Calculated properties

Task: estimate the HSE06+D3(BJ) result for a sheet of VTe4 (P4/nbm) (1 layer).
Answer: calculated bandgap energy 0.0 eV

Q: What does r2SCAN+SOC give for the (110) surface plane of Heusler ScPd2Sn (9.2 Å film)?
A: The calculated bandgap energy is 0.0 eV.
As measured, bulk ScPd2Sn (BiF3 type, Fm-3m) has a band gap of 0 eV (a metal, no gap).

Task: estimate the BEEF-vdW result for the (001) surface plane of FeNiSe4 (P2_1/c, No. 14) (11.5 Å film).
Answer: calculated bandgap energy 0.0 eV

Q: What does HSE03 give for the (101) surface plane of RhNi4Al5 (P4/mmm, No. 123) (8.5 Å film)?
A: The calculated bandgap energy is 0.0 eV.

Q: What does HSEsol give for a 2D form of CaSb2F12 (C2, No. 5) (1 layer)?
A: The calculated bandgap energy is 7.4 eV.

Q: What does HSE06 hybrid DFT give for the (100) surface plane of nickel selenide (P4_2/mnm, No. 136) (9.6 Å film)?
A: The calculated bandgap energy is 0.0 eV.

Task: estimate the HISS+SOC result for a sheet of HfSSe (Cm) (2 layers).
Answer: calculated bandgap energy 1.7 eV

Task: estimate the HISS result for InAl2NP2 (I-4m2, No. 119).
Answer: calculated bandgap energy 1.5 eV

Q: What does HISS give for the (11-20) surface plane of La6RhCo2 (P-31m, No. 162) (10.4 Å film)?
A: The calculated bandgap energy is 0.0 eV.

Task: estimate the r2SCAN meta-GGA result for the (110) surface of VRuIrGa (F-43m) (4.2 Å film).
Answer: calculated bandgap energy 0.0 eV

Q: What does DFT (PBEsol) give for the (110) surface plane of barium chromate (I4_1/amd, No. 141) (5.6 Å film)?
A: The calculated bandgap energy is 2.8 eV.
Experimentally, bulk BaCrO4 (Pnma) has a band gap of 2.6 eV.

Q: What does r2SCAN meta-GGA give for the (11-20) surface plane of Na5HCl4 (R-3m, No. 166) (7.8 Å film)?
A: The calculated bandgap energy is 3.9 eV.

Q: What does HSE06 hybrid DFT give for the (001) surface plane of PdAu2Zn6 (C2/m, No. 12) (7.8 Å film)?
A: The calculated bandgap energy is 0.0 eV.

Q: What does r2SCAN meta-GGA give for the (110) surface plane of BaYIn2 (P4/mmm, No. 123) (11.0 Å film)?
A: The calculated bandgap energy is 0.0 eV.

Task: estimate the r2SCAN meta-GGA result for the (100) surface plane of ordered Mg0.4Zn0.6S (Imm2, No. 44) (3.9 Å film).
Answer: calculated bandgap energy 3.7 eV

Task: estimate the HSE06 hybrid DFT result for the (010) surface plane of ordered AlAs0.5Sb0.5 (R-3m, No. 166) (9.5 Å film).
Answer: calculated bandgap energy 0.0 eV

Q: What does HSE06+D3 give for a 2D form of CaOBr (C2/m, No. 12) (1 layer)?
A: The calculated bandgap energy is 4.8 eV.

Q: What does HSE06 hybrid DFT give for the (100) surface of Nb8V2Mo (C2/m) (22.6 Å film)?
A: The calculated bandgap energy is 0.0 eV.

Task: estimate the HSE06 hybrid DFT result for the (100) surface plane of Ti2CoIn (C2/m, No. 12) (18.5 Å film).
Answer: calculated bandgap energy 0.0 eV

Task: estimate the HSE06 hybrid DFT result for the (11-20) surface plane of RbScGeBr6 (P312, No. 149) (10.5 Å film).
Answer: calculated bandgap energy 3.8 eV

Q: What does DFT (PBEsol) give for CoNiIn12 (I4/mmm, No. 139)?
A: The calculated bandgap energy is 0.0 eV.

Q: What does r2SCAN meta-GGA give for the (100) surface of BaAu2GaAl (I-4m2) (8.9 Å film)?
A: The calculated bandgap energy is 0.0 eV.

Task: estimate the DFT (PBEsol) result for a (010) thin film of Ag5Sn (about 9 Å thick ({110} on the underlying cubic axes), with Au for the outermost Ag).
Answer: calculated bandgap energy 0.0 eV

Task: estimate the HSE06 hybrid DFT result for the (100) surface plane of MgZn2Se2Te (Imm2, No. 44) (8.3 Å film).
Answer: calculated bandgap energy 3.1 eV

Q: What does HSE06 hybrid DFT give for a (101) thin film of RbIF (about 8 Å thick (on the ordered crystal's own axes), with Cs for the outermost Rb)?
A: The calculated bandgap energy is 2.7 eV.

Task: estimate the DSH result for ordered Hg0.25Zn0.75Te (Pmm2, No. 25).
Answer: calculated bandgap energy 1.7 eV

Task: estimate the DFT (PBEsol) result for K2NaTiOF5 (I4mm).
Answer: calculated bandgap energy 4.2 eV

Task: estimate the HSE06 hybrid DFT result for Ta2VMo3 (R-3m, No. 166).
Answer: calculated bandgap energy 0.0 eV

Task: estimate the r2SCAN meta-GGA result for BaZrN2 (P4/nmm, No. 129).
Answer: calculated bandgap energy 1.5 eV
Measurements on BaZrN2 (P4/nmm) find a band gap of 1.97 eV (polycrystal, optical absorption edge).

Task: estimate the HISS result for Ru2CoCuAl2 (P4/mmm, No. 123).
Answer: calculated bandgap energy 0.0 eV

Task: estimate the HISS result for the (010) surface of KMnCl3 (P21/m) (7.8 Å film) (remark: not the ground state).
Answer: calculated bandgap energy 6.0 eV

Q: What does HISS give for the (110) surface of Zr2RuZn (P4/mmm) (9.2 Å film)?
A: The calculated bandgap energy is 0.0 eV.